First-principles data

We ran GGA-PBEsol on the neutral fluorine interstitial (F_{i}) in Cd3BeS2Se2 in Cmm2 (32-atom supercell, referenced to the pure elements) and found that its formation energy is -1.84 eV. When Zr2CSn MAX phase in P63/mmc is calculated with GGA-PBE, the density of states within about 0.4 eV of the Fermi level is 0.362 states/eV per atom. We ran AM05 on rock-salt TiC in Fm-3m and found that its density of states within about 0.2 eV of the Fermi level is 0.154 states/eV per atom and its mean Fermi velocity is 5.573 10⁵ m/s. We ran PBE+D3(BJ) on Br substituting for S (site 2 of 2) in Hf2SSeTe2 in Cm (1 in 4) and found that its density of states within about 0.4 eV of the Fermi level is 0.240 states/eV per atom. When a (100)-oriented ordered Zr0.5Ti0.5O2 surface in C2/m (10.4-Å-thick slab) is calculated with rigid-ion Morse (force field), the surface energy is 1.27 J/m². We ran GGA-PBEsol on the (11-20) surface of MgS2 in R-3m (5.9 Å film) and found that its mean distance to the nearest neighbour is 2.229 Å, its distance between the film's outermost nuclei is 3.986 Å and its shortest distance between two atoms is 2.088 Å. When Pd substituting for Pt in PtNiAl2 in I4/mmm (1 in 8) is calculated with GGA-PBEsol, the substitution energy is 0.31 eV. We ran PBE+D3(BJ) on an atomically thin sheet of ordered ZrSe1.5Te0.5 in Cm (2L) and found that its mean distance to the nearest neighbour is 2.715 Å, its height between the outermost atoms is 9.754 Å and its mean spacing of the layers is 6.263 Å. We ran GGA-PBEsol on YNbC2 in R-3m and found that its density of states within about 0.4 eV of the Fermi level is 0.198 states/eV per atom. We ran r²SCAN on Sb substituting for Sn in VSnS4 in P2/m (1 in 4) (remark: not the ground state; doubtful: it includes the strain energy of another functional's geometry) and found that its substitution energy is 0.26 eV. When a (100)-oriented BaSi surface in Cmcm (9.9-Å-thick slab) is calculated with revPBE+D3(BJ) (remark: doubtful: it includes the strain energy of another functional's geometry), the surface energy is 1.04 J/m². We ran GGA-PBEsol on a (100)-oriented SiO2 surface in P21 (4.4-Å-thick slab) and found that its theoretical band gap is 5.31 eV. When bulk SiO2 (phase not stated) is measured, the band gap is 9.0 eV (300 K). When a (001)-oriented AgFeAs surface in P4/nmm (6.0-Å-thick slab) is calculated with GGA-PBE (remark: doubtful), the density of states within about 0.2 eV of the Fermi level is 0.541 states/eV per atom. We ran PBE+D3(BJ) on vulcanite (CuTe) in Pmmn and found that its volume is 21.3 Å³ per atom. Experimentally, it has a volume of 21.37 Å³/atom (diffraction). We ran SevenNet-0 (machine-learned potential) on the (11-20) surface of HfZrCN in R3m (8.1 Å film) and found that its surface energy is 2.58 J/m². When a (11-20)-oriented MgCd3SSe3 surface in R3m (8.5-Å-thick slab) is calculated with GGA-PBEsol, the electron affinity is 4.22 eV. We ran GGA-PBEsol on BaCa2F6 in P-3m1 (remark: without LO-TO splitting) and found that its highest zone-center phonon is 391 cm⁻¹. When Sc3InSi4O14 in C2 is calculated with GGA-PBEsol, the formation energy is -3.04 eV per atom. When LaY2S3 in Immm is calculated with revTPSS, the density of states within about 0.4 eV of the Fermi level is 0.480 states/eV per atom. We ran Stillinger-Weber (force field) on Zn6S4TeSe in R3 and found that its volume is 21.9 Å³ per atom. When HfV2TiO8 in Pmmm is calculated with MACE-MPA-0 (machine-learned potential), the volume is 11.1 Å³ per atom. We ran PBE+D3 on a neutral C vacancy (site 4 of 5) in SnSi4C5 in R3m (40-atom cell, from the pure elements) (remark: doubtful: it includes the strain energy of another functional's geometry) and found that its formation energy is -0.31 eV. We ran GGA-PBEsol on a (11-20)-oriented CuCrS2 surface in R3m (3.5-Å-thick slab) and found that its largest spin moment on one atom is 2.828 μB. When the (0001) surface of CrSn2 in P6422 (12.4 Å film) is calculated with SevenNet-0 (machine-learned potential), the surface energy is 0.30 J/m². When Ge substituting for B in BaGaBO3H2 in P63/m (25% Ge) is calculated with LDA, the net spin moment of the cell is 1 μB and the largest spin moment on one atom is 0.133 μB. When a (110)-oriented ordered Sc0.5Al0.5N surface in P4/mmm (10.7-Å-thick slab) is calculated with GGA-PBEsol, the ionization energy is 3.67 eV. We ran GGA-PBE on a (110)-oriented VCoSi surface in F-43m (7.7-Å-thick slab) and found that its mean distance to the nearest neighbour is 2.269 Å, its distance between the film's outermost nuclei is 5.667 Å and its shortest distance between two atoms is 2.246 Å. We ran GGA-PBEsol on EuAu5 in P6/mmm (remark: doubtful) and found that its density of states within about 0.4 eV of the Fermi level is 1.001 states/eV per atom and its spin polarisation near the Fermi level is 61.52 %. When Hf substituting for Sc in ScRu2 in P63/mmc (25% Hf) is calculated with GGA-PBEsol, the density of states within about 0.4 eV of the Fermi level is 1.020 states/eV per atom. When a (11-20)-oriented LiCaGaAs2 surface in P3m1 (8.3-Å-thick slab) is calculated with GGA-PBEsol, the surface energy is 0.64 J/m². We ran B3LYP on a neutral scandium-on-aluminum antisite (Sc_{Al}) in ScAlO3 in R32 (supercell of 40 atoms) and found that its theoretical widest gap near the Fermi level is 6.479 eV and its theoretical gap between filled and empty levels is 6.479 eV. We ran r²SCAN on MgCdZn2S4 in Cm and found that its lattice constant a is 14.56 Å, its lattice constant b is 3.932 Å, its lattice constant c is 6.859 Å, its density is 3.785 g/cm³, its mean distance to the nearest neighbour is 2.376 Å and its β of the conventional cell is 117.8 °.